Crystal & Space group & lab value & Functional & Remark & Result \\
\hline
ZrMo2/H-terminated diamond(001) Schottky contact & - & - & r²SCAN with HSE06 band edges & this method failed its lab check & Φ_Bn 3.87 eV; Φ_Bp 1.43 eV \\
cubic LaSb(100) grown on hexagonal InGaO3(10-12) & - & - & r²SCAN+rVV10 & - & shortest interfacial contact distance 2.23 Å; interface dipole -1.67 eV \\
a-Al0.6La0.4O0.91N0.39/GaN & - & - & dielectric-dependent PBE0 & a learned potential made the glass & computed energy gap of the insulator 4.377 eV \\
InSe(0001) [P-6m2] grown on trigonal La2O2S(0001) & - & - & r²SCAN+rVV10 & - & work of separation 0.41 J/m²; shortest interfacial contact distance 3.38 Å; interface dipole -0.10 eV \\
cubic CuCl(110)/tetragonal Ga2AsP(100) [zincblende (110)] interface, lattice match 3 & - & - & r²SCAN+rVV10 with HSE06 band edges & this method missed its lab check & ΔE_v (CuCl relative to Ga2AsP) -0.21 eV; ΔE_c (CuCl relative to Ga2AsP) 0.40 eV \\
a-Ta0.7Y0.3O2.2/GaN & - & - & r²SCAN with hybrid band edges & a learned potential made the glass; this method failed a lab check: barrier for electrons & ΔE_c (Ta0.7Y0.3O2.2 relative to GaN) 1.459 eV \\
cubic La2Hf2O7(110)/cubic YNiBi(110) interface & - & - & r²SCAN+rVV10 with HSE06 band edges & - & ΔE_v (La2Hf2O7 relative to YNiBi) -4.81 eV; ΔE_c (La2Hf2O7 relative to YNiBi) 0.87 eV \\
TaV2/c-BN(001) Schottky contact & - & - & DFT-r2SCAN & - & γ_int 2.48 J/m² \\
Fd-3m LiGa(111) on Fm-3m K2Te(111) & - & - & r²SCAN+rVV10 & - & shortest interfacial contact distance 2.70 Å; interface dipole 1.11 eV \\
GeS monolayer on a ZrN(100) electrode & - & - & r²SCAN+rVV10 & the sheet didn't stay whole & unrelaxed work of adhesion 1.257 J/m²; out-of-plane spacing between the 2D layer and the electrode 2.812 Å; WF of the contact 2.233 eV; sheet-induced vacuum level shift 1.409 eV \\
GaCuTe2 & #122 & band gap = 1.24 eV (at about 300 K) & dielectric-dependent hybrid r²SCAN & - & computed E_g (with SOC) 1.16 eV \\
LaB6 on SiGe(110) & - & - & r²SCAN with HSE06 band edges & this method failed its lab check & Φ_Bn 0.57 eV; Φ_Bp 0.46 eV \\
NaF(001) (rock salt structure)–Co(0001) interface & - & - & r²SCAN+rVV10 & this method failed a lab check: a work of adhesion's change between two substrates & work of separation 0.40 J/m²; work of adhesion (capped at twice the metal surface energy) 0.40 J/m²; Young's contact angle 147 degrees \\
Pt/Ge(001) Schottky contact & - & - & DFT-r2SCAN & - & γ_int -2.16 J/m² \\
V3Si/Si(110) Schottky contact, with interfacial Sr & - & - & r²SCAN with HSE06 band edges & this method failed its lab check & Φ_Bn 0.61 eV; Φ_Bp 0.51 eV \\
Al0.875Ga0.125As0.1875P0.8125/In0.0625Al0.9375As0.375P0.625 heterojunction, strained to GaP (110) & - & - & HSE06 + spin-orbit coupling & - & ΔE_c (In0.0625Al0.9375As0.375P0.625 relative to Al0.875Ga0.125As0.1875P0.8125) -0.084 eV; ΔE_v (Al0.875Ga0.125As0.1875P0.8125 relative to In0.0625Al0.9375As0.375P0.625) -0.208 eV; computed energy gap of Al0.875Ga0.125As0.1875P0.8125 1.999 eV; computed energy gap of In0.0625Al0.9375As0.375P0.625 1.707 eV \\